With DFT (PBEsol), we obtain for the (0001) surface plane of ilmenite NiTiO3 (9.0-Å-thick slab) a work function φ of 5.41 eV.
With PW91, we obtain for the (100) surface plane of orthorhombic RuAuGe2 (Pmn21, no. 31) (5.5-Å-thick slab) a work function φ of 4.52 eV.
With DFT (PBEsol), we obtain for the (010) surface plane of orthorhombic TiCoSi (Pnma, no. 62) (7.3-Å-thick slab) a work function φ of 4.58 eV.
Calculations on a free-standing 2D crystal of monoclinic Pb2SnGeS4 (Pm, no. 6) (number of layers: 2) with r²SCAN+rVV10 (remark: doubtful) yield a work function φ of 2.53 eV.
With BLYP, we obtain for the (10-10) surface plane of L1₁-ordered PtCu (6.2-Å-thick slab) a work function φ of 4.85 eV.
With DFT (r2SCAN), we obtain for the (001) surface plane of MoPt2-type VPt2 (Immm, no. 71) (8.4-Å-thick slab) a work function φ of 5.20 eV.
With DFT (PBE), we obtain for the (100) surface plane of monoclinic CrFe4 (C2/m, no. 12) (5.7-Å-thick slab) (remark: doubtful) a work function φ of 3.66 eV.
With DFT (PBE), we obtain for a (111) surface slab of AuBi2 (about 8 Å thick, with antimony in place of the outermost bismuth) a work function φ of 4.46 eV.
Calculations on the (001) surface plane of monoclinic W3Mo4 (C2/m, no. 12) (5.2-Å-thick slab) with DFT (PBE) yield a work function φ of 3.72 eV.
Experiment gives LaCoSi (P4/nmm) a work function of 2.7 eV. With DFT (PBEsol), we obtain for the (100) surface plane of tetragonal LaCoSi (P4/nmm, no. 129) (8.0-Å-thick slab) a work function φ of 3.06 eV.
With DFT (PBE), we obtain for the (10-10) surface of RuNi (R-3m) (4.5 Å film) a work function φ of 4.73 eV.
With DFT (PBE), we obtain for the (010) surface of PtPdZn2 (Cmcm) (8.1 Å film) a work function φ of 4.55 eV.